Calculated properties

Q: What does DFT (LDA) give for TiPd2PtSi3Ge [Pm]?
A: The near-Fermi-level density of states (DOS, window half-width ≈ 0.4 eV) is 0.535 states/eV per atom.

Task: estimate the DFT-PBEsol result for Zn replacing Al in Ti2AlN [P6_3/mmc] (Zn doping level: 25%).
Answer: unit-cell parameter a 2.968 Å, lattice parameter c 13.45 Å, average distance from the dopant site to its 12 nearest neighbors 2.874 Å and change in cell volume per atom -0.294 %

Q: What does PBEsol+D3(BJ) give for the (11-20) surface plane of BeCdZnSe3 [P3m1] (5.9 Å slab)?
A: The conduction band minimum below the vacuum level is 3.84 eV.

Task: estimate the DFT-PBE result for the (100) surface plane of GeTiO4 [Cmmm] (16.2 Å slab).
Answer: specific surface energy 0.51 J/m2

Task: estimate the DFT (LDA) result for As replacing P in LiFeP [P4/nmm] (1 out of 8) (remark: doubtful: it includes the strain energy of another functional's geometry).
Answer: energy of substitution 0.81 eV

Q: What does DFT-PBE give for Heusler LiAg2In?
A: The volume per atom is 18.3 A^3/atom.
In the lab, it shows a volume of 17.72 Å³/atom (diffraction).

Q: What does DFT-PBE give for TiTaCN [R3m] (remark: doubtful: it includes the strain energy of another functional's geometry)?
A: The formation energy is -1.18 eV/atom.

Q: What does DFT-PBE give for the (110) surface plane of fluorite-type CoSi2 [Fm-3m] (7.5 Å slab)?
A: The near-Fermi-level density of states (DOS, window half-width ≈ 0.2 eV) is 0.638 states/eV per atom.

Q: What does PET-MAD-S 1.6+D3(BJ) (machine-learned potential) give for TlGaGe2Te2 [R3m]?
A: The frequency of the lowest Γ-point optical mode (negative values denote imaginary frequencies) is 30.69 cm^-1.

Task: estimate the HSE06@PBE result for the (110) surface of Mg2SSe [P4/mmm] (13.3 Å film).
Answer: conduction band minimum below the vacuum level 2.78 eV

Q: What does DFT-PBE give for CdMgZn2Se4 [P-42m]?
A: The longitudinal wave speed cL in a polycrystal is 4.072 km/s, the transverse acoustic velocity vT in polycrystalline form is 2.072 km/s and the Debye characteristic temperature from elastic data is 233.7 K.

Task: estimate the AM05 result for Ga4Al4N4As3P [R3m] (remark: doubtful: it includes the strain energy of another functional's geometry).
Answer: formation energy -0.30 eV/atom